Simulation summary

r2SCAN+rVV10 predicts that TiSn2Se6 (space group R-3) has an average DOS within approximately ±0.4 eV of the Fermi level of 0.363 states/eV per atom.
PET-MAD-S 1.6 (machine-learned potential) gives a (10-10) slab of SrCa2F6 (space group P-3m1) (6.8 Å slab) a surface formation energy of 0.81 J/m2.
HSE06@PBE predicts that RbLuF4 (space group R-3m) has a calculated width of the largest electronic gap close to EF of 9.297 eV and a calculated E_LUMO − E_HOMO of 9.297 eV.
r2SCAN+D3(BJ) predicts that AlSe (space group C2/m) has a highest Γ-point phonon frequency of the simulation cell of 471.5 cm^-1.
optB88-vdW predicts that a two-dimensional (2D) nanosheet of ordered GaSe0.5S0.5 (space group P-3m1) (1-layer) (remark: doubtful) has an electron affinity of 4.28 eV.
GGA-PBEsol predicts that a (11-20) slab of RhCo (space group R-3m) (7.9 Å slab) has an average DOS within approximately ±0.2 eV of the Fermi level of 1.504 states/eV per atom, a spin polarization near EF of -28.68 % and a highest spin moment of any atom of 1.975 μB.
revPBE gives HfZrCN (space group R3m) an average DOS within approximately ±0.4 eV of the Fermi level of 0.240 states/eV per atom.
rev-vdW-DF2 gives SnTe2 (space group I4_1/amd) an average DOS within approximately ±0.4 eV of the Fermi level of 0.696 states/eV per atom.
GGA-PBE gives the (010) surface of Sn2Ge3Se2Te3 (space group Cm) (8.3 Å film) an electron affinity of 3.95 eV.
r²SCAN predicts that a (100) slab of YScInN3 (space group C2/m) (9.8 Å slab) (remark: doubtful: it includes the strain energy of another functional's geometry) has a surface formation energy of 2.36 J/m2.
r2SCAN+D3(BJ)-ATM predicts that a (010) slab of ordered Ge0.5Si0.5O2 (space group P2_1/c) (4.4 Å slab) has an electron affinity of 5.10 eV.
GGA-PBE gives Si2GeC (space group P-4m2) an average DOS within approximately ±0.4 eV of the Fermi level of 0.185 states/eV per atom.
LDA gives a two-dimensional (2D) nanosheet of BP (space group P6_3/mmc) (3-layer) a cleavage energy of 0.17 J/m2.
GGA-PBE predicts that Li8H6O6BrCl (space group Pm) has a ΔHf of -1.62 eV per atom.
r²SCAN predicts that a neutral Zr vacancy (site 1 of 2) in Zr3TaC4 (space group R-3m) (32 atoms per supercell) has an average DOS within approximately ±0.4 eV of the Fermi level of 0.229 states/eV per atom.
GGA-PBE gives a neutral Cr-on-Mo antisite in MoCr2Si6 (space group C222) (36-atom simulation cell, with respect to the elemental phases) a formation energy E_f of 0.24 eV.
GGA-PBEsol predicts that RuS2 (space group Pnnm) has a calculated VBM–CBM gap of 0.67 eV. Experiment gives RuS2 (pyrite, Pa-3) a band gap of 1.3 eV (indirect, approximate, optical absorption).
GGA-PBE gives La4Sb3 (space group I-43d) a lattice parameter a of 9.711 Å. In experiments on it, a = 9.63 Å (diffraction).
PBE+D3(BJ) predicts that a two-dimensional (2D) nanosheet of BiSbSe2Te (space group P2/m) (2-layer) has a calculated VBM–CBM gap of 0.54 eV. Experimentally, bulk BiSbSe2Te (tetradymite solid solution, R-3m) has a band gap of 0.3 eV (77 K, scanning tunneling spectroscopy).
RPBE+D3 gives a neutral Si vacancy in SrAg2Si2 (space group I4/mmm) (25-atom simulation cell, with respect to the elemental phases) (remark: doubtful: it includes the strain energy of another functional's geometry) a formation energy E_f of 1.54 eV.
PET-MAD-S 1.6+D3(BJ) (machine-learned potential) predicts that Ca substituting for Y (site 3 of 3) in Y3In2Al2GaN8 (space group Cm) (1 in 6) has a substitution energy E_sub of 2.13 eV.
r²SCAN predicts that a P substitutional on C (site 1 of 2) in ordered Si2.5Ge0.5C2 (space group I-4m2) (12.5% P doping) has a lattice parameter a of 3.181 Å, a lattice parameter c of 24.93 Å, an average distance from the impurity site to the 4 nearest atoms of 2.287 Å and a per-atom volume change ΔV/V0 of 5.761 %.
GGA-PBE predicts that a Pb substitutional on Bi in K2AgBiSb2 (space group P-4m2) (1 in every 4 substituted) has a substitution energy E_sub of -0.08 eV.
r²SCAN gives a two-dimensional (2D) nanosheet of SnGeSSe3 (remark: doubtful: it includes the strain energy of another functional's geometry) a mixing enthalpy ΔH_mix with respect to Sn2SSe3 and Ge2SSe3 in the same 2D structure of 14.18 meV atom⁻¹.